We ran DFT (r2SCAN) on CoNi7Si8 (P-1, triclinic) and found that its stiffness coefficient c24 is -0.1 GPa, its stiffness coefficient c25 is 0.2 GPa, its stiffness coefficient c26 is 8.0 GPa, its stiffness coefficient c34 is 0.2 GPa, its stiffness coefficient c35 is 0.1 GPa and its stiffness coefficient c36 is 9.5 GPa.
We ran DFT (r2SCAN) on Hf9W4Fe (P63/mmc) and found that its stiffness coefficient c11 is 216 GPa, its stiffness coefficient c12 is 101 GPa, its stiffness coefficient c13 is 113 GPa, its stiffness coefficient c33 is 220 GPa and its stiffness coefficient c44 is 55.6 GPa.
When Co2Nb3Si (Fd-3m, cubic) is calculated with DFT (r2SCAN), the 4d orbital population per Nb atom (occupied states) is 4.3, the occupied Nb 4d band centre relative to EF is -2.26 eV, the 3d orbital population per Co atom (occupied states) is 7.8, the occupied Co 3d band centre relative to EF is -2.47 eV, the 3p orbital population per Si atom (occupied states) is 3.1 and the occupied Si 3p band centre relative to EF is -4.30 eV.
When BaSn3Te4 (Cmmm) is calculated with hybrid DFT (HSE06), the calculated electronic band gap is 0.62 eV.
When Au4Sc3Zn2 (Amm2, orthorhombic) is calculated with DFT (r2SCAN), the Sc 3d partial density of states at the Fermi level per eV per Sc atom is 1.21, the Au 5d partial density of states at the Fermi level per eV per Au atom is 0.062 and the Zn 3d partial density of states at the Fermi level per eV per Zn atom is 0.009.
When chalcopyrite CuGaSe2 is calculated with DFT (r2SCAN), the Vzz at the Cu nucleus is 0.69 ×10²¹ V/m², the η of the EFG at Cu is 0.00, the size of the Cu NMR quadrupolar coupling CQ is 3.70 MHz, the Cu NQR frequency ν_NQR (highest line) is 1.85 MHz, the Vzz at the Ga nucleus is -0.26 ×10²¹ V/m² and the η of the EFG at Ga is 0.00.
When C13H18F3NO4 (P21) is calculated with r2SCAN+rVV10, the hull distance is 271 meV per atom, the cohesive energy is 4.56 eV/atom and the density is 1.55 g/cm3.
When Ba3Mn2HfO9 (P63/mmc) is calculated with hybrid DFT (HSE06), the calculated electronic band gap is 3.93 eV.
When Ba4O10PdTi2 (Cmce, orthorhombic) is calculated with DFT (r2SCAN), the hole effective mass along [100] is 1.4 m₀, the m*h,∥c is 7.2 m₀ and the effective mass of holes in the b direction is 18 m₀.
We ran DFT (r2SCAN) on hexagonal O3Pu2 and found that its hull distance is 54 meV per atom, its cohesive energy is 6.38 eV/atom, its density is 11.94 g/cm3 and its formation enthalpy with spin-orbit coupling is -3.352 eV/atom. Measurements on it find a density of 11.47 g/cm³ (β, theoretical (X-ray) density) and a formation enthalpy of -1656 kJ/mol (298 K, assessed from high-temperature oxygen equilibrium measurements).
We ran DFT (r2SCAN) on Ti2Zr3 (C2/c, monoclinic) and found that its number of interstitial electrons per formula unit is 0.03.
We ran DFT (r2SCAN) on cubic perovskite O3SrTc and found that its CBM effective mass is 1.40 m₀.